Task: estimate the HSE12 result for NbAu2Ag (Cm, monoclinic).
Answer: density of states within about 0.4 eV of the Fermi level 0.420 states/eV per atom

Task: estimate the HSE result for the (100) surface of HfSi2C3 (Imm2, orthorhombic) (6.4 Å film).
Answer: surface energy 2.08 J/m2

Q: What does HSE give for the V_Sr^{0} defect in SrCaPI (R3m, rhombohedral) (28-atom cell)?
A: The calculated widest gap near the Fermi level is 1.530 eV, the calculated gap between filled and empty levels is 0.693 eV, the net spin moment of the cell is 2 μB and the largest spin moment on one atom is 0.233 μB.

Q: What does PBEsol+DMFT give for the V_Sb^{0} defect (site 3 of 4) in La4Ni3Sb8 (P-4m2, tetragonal) (30-atom cell)?
A: The largest lasting moment of a d shell in the paramagnet is 0.097 μB and the largest instantaneous moment of a d shell is 0.967 μB.

Task: estimate the r²SCAN result for the V_Ba^{0} defect (12-fold site) in Ba3Tm2O5Cl2 (I4/mmm, tetragonal) (24-atom cell).
Answer: net spin moment of the cell 10 μB and largest spin moment on one atom 2.097 μB

Task: estimate the TM result for YPdAs2 (C2/m, monoclinic).
Answer: density of states within about 0.4 eV of the Fermi level 0.645 states/eV per atom

Task: estimate the GGA-PBEsol result for the (001) surface of hafnium(IV) nitride (Hf3N4) (C2/m, monoclinic) (16.2 Å film).
Answer: calculated smallest direct gap 1.160 eV
In experiments on bulk Hf3N4 (I-43d), the band gap is 1.8 eV (at an unstated temperature, by x-ray absorption and emission).

Task: estimate the HSE result for the (100) surface of ZrSnO4 (I-4m2, tetragonal) (4.0 Å film).
Answer: calculated smallest direct gap 4.657 eV